Simulation summary

formula	space group	system	measured	theory	remark	calculated VBM–CBM gap [eV]
SrTi3O7	P2_1/m	+1% uniaxial strain parallel to [100]	-	r2SCANh	-	3.7
K2PbGe2Te4	C2/m	-	-	PBEsol	-	0.7
HfNi5As	P4/mmm	-	-	HSE06	-	0.0
TaWIr6	P-6m2	+2% biaxial strain in the (0001) plane	-	r2SCAN	-	0.0
niobium arsenide	I4_1md	lattice parameters set to NbP values	unstrained NbAs (I41md): band gap = 0 eV (a metal, no gap)	PBEsol0	-	0.0
PtI2Br	C2/c	-	-	LDA	doubtful: the gap is so narrow that the bands may be crossed or inverted	0.0
YAgCuPb	F-43m	-	-	HSE12s	-	0.0
Al5Ga3N8	C222	+0.75% uniaxial strain parallel to [100]	-	mBJ	-	3.7
ZnTa2O6	C2	-1.2% biaxial strain in the (001) plane	unstrained ZnTa2O6 (Pbcn): band gap = 4.36 eV	LAK	-	4.7
chalcopyrite magnesium silicon phosphide	I-42d	-3% uniaxial strain parallel to [110]	unstrained MgSiP2 (chalcopyrite, I-42d): band gap = 2.34 eV (UV-vis-NIR transmittance)	QSGW	-	2.4
Pb2CdSnS4	R-3m	-	-	DD-r2SCANH	-	0.9
ferruccite (NaBF4)	Cmcm	-	-	HSE06@PBE	-	10.6
Pb3Te2Br2	C2/m	-	-	PBEsol	-	1.0
La3Ni2Sn7	Cmmm	[010] axis strained by -2.4%, remaining dimensions unchanged	-	PBEsol	-	0.0
C5H11NO5	Cc	-	-	HSE06+D3	-	7.0
ε-iron monosilicide	-	+3% uniaxial strain parallel to [110]	unstrained FeSi (B20 (ε), P213): band gap = 0.05 eV	AK13	-	0.3